Calculated properties

| formula | space group | case | functional | remark | atomic volume [Å³ per atom] | experiment |
|---|---|---|---|---|---|---|
| CsLaMnO4 | P4/nmm | - | PBE+U | - | 16.4 | - |
| Si₃C | #160 | uniaxially strained by -1% along [0001] | PET-OMAD-S (machine-learned potential) | - | 14.5 | - |
| Ba2Ta2O7 | Imma | +1.5% biaxial strain in the (010) plane | r2SCAN | - | 15.1 | - |
| TiNbRu₂ | #225 | - | r2SCAN | - | 15.1 | - |
| Ba2NbSnO6 | P4/mmm | -0.8% biaxial strain in the (110) plane | PET-OMat-S (machine-learned potential) | - | 14.7 | - |
| CoNi₃Si₄ | #6 | - | PET-MAD-S 1.6 (machine-learned potential) | - | 11.8 | - |
| CaGa5 | F-43m | - | PBE | - | 20.7 | - |
| B2 CuZr | - | - | LAK | - | 18.2 | - |
| Pb₄SnSe₅ | #139 | (001) biaxial strain, ε = +2% | RPBE | - | 32.6 | - |
| HfZrSi₂O₈ | #21 | - | PBEsol | - | 11.3 | - |
| SnSiO₄ | #65 | (001) biaxial strain, ε = +3% | PBEsol | - | 10.4 | - |
| CdHg₂Zn₂S₅ | #44 | - | PBE | - | 23.8 | - |
| In₂AlSb₃ | #44 | - | PBE | - | 34.6 | - |
| KCoF₃ | #123 | - | r2SCAN | - | 13.1 | KCoF3 (Pm-3m): volume = 13.49 Å³/atom (diffraction) |
| Ga2NP | R3m | - | PBE | - | 16.2 | - |
| TaAs2 | I4/mmm | - | r2SCAN+rVV10 | - | 16.6 | - |
| HfZrVN₃ | #156 | - | PBE+D3(BJ)-ATM+SOC | doubtful | 10.7 | - |
| Mg₃Zn₃S₅Se | #156 | - | PBEsol | - | 21.4 | - |
| CaHoPd₂ | #225 | (001) biaxial strain, ε = +1.5% | PET-OMat-S (machine-learned potential) | not the ground state | 21.9 | - |
| Hf2Si3C5 | R3m | - | PBEsol | - | 12.4 | - |
| VCo3GeSi3 | R3 | - | PBEsol | - | 11.6 | - |
| Hg₂ZnTe₃ | #44 | - | Stillinger-Weber (force field) | - | 31.8 | - |
| TiMo₃N₂ | #44 | - | r2SCAN | - | 11.9 | - |
| Sn₂SSe | #123 | - | PBE | - | 26.5 | - |
| NaVO₂ | #12 | (001) biaxial strain, ε = +0.5% | SevenNet-0 (machine-learned potential) | - | 11.2 | - |
| Zr₂Rh₂BiSb | #160 | uniaxially strained by +1% along [0001] | MACE-MPA-0 (machine-learned potential) | - | 21.7 | - |
| Hf₃TiB₄ | #65 | P = 9 GPa | PBEsol | - | 12.6 | - |
| Sc₃Y₂Al₃N₈ | #8 | (010) biaxial strain, ε = -0.8% | r2SCAN | - | 11.3 | - |
| MgZn₇O₈ | #156 | - | r2SCAN | - | 11.8 | - |
| NbW | #221 | - | revPBE | - | 17.2 | - |
| zinc blende InAs | #216 | - | r2SCAN+D3(BJ) | - | 28.1 | volume = 27.79 Å³/atom (diffraction) |
| Ga5Al3Se8 | P3m1 | +2% biaxial strain in the (0001) plane | PET-OMat-S+D3(BJ) (machine-learned potential) | - | 25.2 | - |